DFT results

Al8BaSrTe14 [P1] by r2SCAN+rVV10 -> computed direct band gap 2.07 eV
Rb2TlScI6 [Fm-3m] by HSEsol -> computed direct band gap 3.31 eV, computed Eg (with SOC) 3.06 eV, ρ 4.28 g/cc, formation energy ΔEcp relative to the most competing phases 55 meV/atom
AlF8LiMg2 [Cmm2] by r²SCAN -> computed direct band gap 8.15 eV
K2NaAlH5 [Amm2] by HSE -> computed direct band gap 0.90 eV
Li2Se4SnSr [I-42m] by HSEsol -> computed direct band gap 2.57 eV, computed Eg (with SOC) 2.56 eV, ρ 4.50 g/cc, formation energy ΔEcp relative to the most competing phases -18 meV/atom
Sr2IBrF2 [P4mm] by HSE -> computed direct band gap 5.74 eV
trirutile NiO6Ta2 by r2SCAN+U -> computed direct band gap 3.46 eV
BeMgTe4Zn2 [Pc] by HSE -> computed direct band gap 2.83 eV
K2NiO2 [I4/mmm] by r²SCAN -> computed direct band gap 2.00 eV
Br3CdK [R-3] by HSE -> computed direct band gap 4.40 eV
Ag4(AsO4)Cl [I-4] by HSE -> computed direct band gap 1.87 eV
CaS2Sr [P4/mmm] by HSEsol -> computed direct band gap 3.26 eV, ρ 3.22 g/cc, formation energy ΔEcp relative to the most competing phases 30 meV/atom
MgNa2Se2 [C2/m] by HSE -> computed direct band gap 2.97 eV, ρ 2.94 g/cc
M'-type LuO4Ta by r2SCANh -> computed direct band gap 5.91 eV, ρ 9.81 g/cc; vs lab value: LuO4Ta (phase not stated): density = 9.75 g/cm³
NaU3O8 [R-3] by r2SCAN+U -> computed direct band gap 1.54 eV
defect chalcopyrite CdAl2S4 [I-4] by r²SCAN -> computed direct band gap 3.42 eV; vs lab value: band gap = 3.82 eV (single crystal, 295 K, transmittance and reflectance)
BaO6SnSrZr [F-43m] by HSE -> computed direct band gap 6.02 eV
Ba2Ge5S12 [P1] by HSEsol -> computed direct band gap 2.78 eV, ρ 3.74 g/cc
CrLi2O3 [Fdd2] by r2SCAN+U -> computed direct band gap 0.70 eV
Cs2NaPbF6 [Fm-3m] by r²SCAN -> computed direct band gap 0.66 eV
alpha-HfIN by HSE -> computed direct band gap 2.62 eV
tetragonal BaO2 by HSE -> computed direct band gap 3.72 eV, ρ 5.66 g/cc, formation energy ΔEcp relative to the most competing phases -205 meV/atom; vs lab value: density = 5.43 g/cm³ (tetragonal)
triclinic CuO4W by r²SCAN -> computed direct band gap 1.27 eV
Li2MoBr6 [R-3] by r2SCAN+U+rVV10 -> computed direct band gap 0.71 eV